Within LDA, Ti2GaSn (I-4m2) is found to have an average DOS within approximately ±0.2 eV of the Fermi level of 0.641 states/eV per atom and a Fermi velocity averaged over the Fermi surface of 3.329 10⁵ m/s. Within HISS+SOC, pyrite-type PtP2 (Pa-3) is found to have a volume of 15.2 Å³/atom. Experimentally, PtP2 (Pa-3) has a volume of 15.40 Å³/atom (diffraction). Hf2GaAl3 (R-3m) was studied in MS2, where its average DOS within approximately ±0.2 eV of the Fermi level equals 0.343 states/eV per atom. TiHfW2N4 (Pmm2) was studied in PBEsol, where its wavenumber of the lowest-lying optical phonon at the Brillouin zone centre (negative if imaginary) equals 105.0 cm-1. Within HSE06, Hf2S (P63/mmc) (+1.2% uniaxial strain parallel to [11-20]) is found to have a volume of 19.5 Å³/atom. LiPtGa (P63/mmc) was studied in optB88-vdW, where its volume equals 15.0 Å³/atom. TiAs (P63/mmc) (+4.5% uniaxial strain parallel to [11-20]) was studied in MS0, where its average DOS within approximately ±0.2 eV of the Fermi level equals 0.458 states/eV per atom, its strain-induced change in total energy equals 15.21 meV/atom and its applied uniaxial stress (σ > 0 for tension) equals 6.319 GPa. SnSiO4 (I41/a) was studied in HISS, where its computed band-gap energy equals 5.12 eV.